Formula; Symmetry; System; Theory; Remark; Result; observed
Te; #221; at 1.5 GPa; PET-OMAD-S (machine-learned potential); -; average volume per atom 30 Å³/atom; Te (P3121) at ambient pressure: volume 34.00 Å³/atom (diffraction)
CsCaLaBr6; P312; -; HSE06+BSE; doubtful; "ground-state direct-exciton binding energy 1.916 eV; excitation energy of the lowest-lying bright excitonic state 4.178 eV; n at 589 nm including e–h interaction 1.810"; -
MgCd2ZnS4; #6; -; r2SCAN; without LO-TO splitting; maximum zone-center phonon frequency (no LO-TO splitting) 338 1/cm; -
HfZr3GeSi; #5; -; r2SCAN; -; "ρ 7.844 g/cm3; average distance from each atom to its closest neighbor 2.775 angstrom; unit-cell edge length a 5.323 angstrom; lattice constant b 9.400 angstrom; lattice parameter c 5.382 angstrom; conventional unit-cell parameter β 119.6 degrees"; -
HfTaMo2C4; Cmmm; -; SevenNet-l3i5 (machine-learned potential); without LO-TO splitting; maximum zone-center phonon frequency (no LO-TO splitting) 666 1/cm; -
CdBeSeTe; #156; -; r2SCAN; -; calculated VBM–CBM gap 0.9 eV; -
Mg2Ni; #140; -; N12-SX; -; calculated VBM–CBM gap 0.0 eV; -
Ge; I4/mmm; -; HSE06; -; calculated VBM–CBM gap 0.0 eV; -
Ge3Si2C; #156; -; SG4; -; Debye temperature derived from elastic moduli 448.9 K; -
LiGaSn; #69; -; PET-OMat-S (machine-learned potential); without LO-TO splitting; maximum zone-center phonon frequency (no LO-TO splitting) 442 1/cm; -
Sc3AlN4; I4/mmm; -; HSE06; -; "ρ 4.253 g/cm3; average distance from each atom to its closest neighbor 2.147 angstrom; unit-cell edge length a 4.420 angstrom; lattice parameter c 8.710 angstrom; ⟨d⟩ from the Al site to its 6 NNs 2.168 angstrom"; -
half-Heusler AuCaBi; -; -; PBEsol; -; formation energy per atom -0.7 eV/atom; -
Hf3PbO8; Immm; -2% biaxial strain in the (001) plane; PBEsol; -; "frequency of the lowest Γ-point optical mode (negative values denote imaginary frequencies) 17.34 1/cm; one-third of the trace of the high-frequency dielectric tensor 5.184; orientationally averaged refractive index in the long-wavelength limit 2.277"; -
gray tin (Sn); -; at 1 GPa; MS-B86bl; -; density of electronic states g(E) within roughly 0.2 eV on either side of the Fermi level 0.057 states/eV per atom; -
SiO2; #14; biaxially strained by -0.8% in the (001) plane; PBEsol; -; low-frequency dielectric constant 4; unstrained SiO2 (amorphous, vitreous silica): static permittivity 4
Ga3AlN3As; #156; -; PBEsol; -; density of electronic states g(E) within roughly 0.2 eV on either side of the Fermi level 0.132 states/eV per atom; -